According to r2SCAN+rVV10, a 2D slab of MnSeTe has a unit cell dimension a of 3.658 Å, a mean NN distance of 2.555 Å and a vertical distance between the top and bottom atoms of 2.980 Å. At the BEEF-vdW level, a 2D slab of Mn2Ga2Se5 (two layers, turned 180°, Se over a deeper Se) shows a density of states within about 0.2 eV of the Fermi energy of 0.204 states/eV per atom and a largest on-site spin moment of 4.292 μ_B. At the PBEsol level, CsRb2Au3As2 [R-3m] shows a calculated band-gap energy of 1.1 eV. According to r2SCAN, Ba2LiCuAs2 [C2/m] (1 + 1 superlattice) has a formation energy per atom of -1.0 eV per atom. According to HSE06, a sheet of SnGeTe2 (two layers, parallel, Sn over a deeper Te) has a density of states within about 0.2 eV of the Fermi energy of 0.171 states/eV per atom. According to BLYP, tetragonal Mo2B has a calculated band-gap energy of 0.0 eV. Experimentally, Mo2B (I4/mcm) has a band gap of 0 eV (a metal, no gap). According to sX-LDA, InSeS [C2/m] has a calculated band-gap energy of 1.0 eV. According to PBEsol, Cu3Ni3C2 [R32] (1 + 1 superlattice) has a formation energy per atom of 0.3 eV per atom. According to SevenNet-l3i5 (machine-learned potential), HfTiSe3 [P21/m] has a Θ_D (elastic) of 237.2 K. At the HSE06 level, HfCuGa [P63/mmc] shows a formation energy per atom of -0.4 eV per atom. At the LDA level, LiBSe2 [I-42d] shows a calculated band-gap energy of 1.7 eV. According to MACE-MPA-0 (machine-learned potential), Mg2SiGeO6 [C2/m] (1 + 1 superlattice) has a bulk modulus B of 183 GPa. According to HSE03, ZnCdC2N4 [P-3m1] (3 + 3 superlattice) has a median photon energy hν for optical transitions of 8.109 eV. At the r2SCAN level, TiCoCu [Cmcm] shows a density of states within about 0.4 eV of the Fermi energy of 0.452 states/eV per atom. According to r2SCAN, ZrNbMo2Ge2 [Pmn21] has a formation energy per atom of -0.5 eV per atom. At the WC level, Mg2TaPd3 [P4/mmm] shows a density of states within about 0.4 eV of the Fermi energy of 0.457 states/eV per atom. According to r2SCAN, WPt [Pmma] has a unit cell dimension a of 4.491 Å, a unit-cell parameter b of 2.741 Å, a c of 4.974 Å, a density of 20.55 g/cm³, a mean NN distance of 2.741 Å and a mean Pt–neighbor distance (12 nearest neighbors) of 2.788 Å. According to LDA, Ru6Co4CuNi [P3m1] (1 + 1 superlattice) has a net spin moment of 0.5 Bohr magnetons per atom. According to r2SCAN, PdPtTe2 [P-6m2] (2 + 2 superlattice) has an atomic volume of 22 A^3/atom. According to optPBE-vdW, LuScMn2Ru2Ge4 [C222] has a density of states within about 0.4 eV of the Fermi energy of 0.501 states/eV per atom, a DOS spin polarization near E_F of 0.12 % and a largest on-site spin moment of 2.759 μ_B. According to GW (G₀W₀@HSE06), YScN2 [P4/nmm] (2 + 2 superlattice) has a calculated band-gap energy of 1.2 eV. According to SevenNet-l3i5 (machine-learned potential), HfCo4Zn [F-43m] has a polycrystalline shear modulus in the Voigt-Reuss-Hill approximation of 60.53 GPa, a modulus of elasticity (Hill average) of 163.5 GPa, a C11 of 248.5 GPa, a C12 of 148.6 GPa, a C44 of 68.81 GPa and a maximum zone-centre phonon frequency ω_max of the modelled cell of 339.7 cm-1. At the PBEsol level, Sc2MnFeCoAl [P21/m] (1 + 1 superlattice) shows an atomic volume of 14 A^3/atom. At the HSE06 level, KCuC2 [P42/mmc] shows an atomic volume of 24 A^3/atom. In the lab, it shows a volume of 22.92 Å³/atom (diffraction).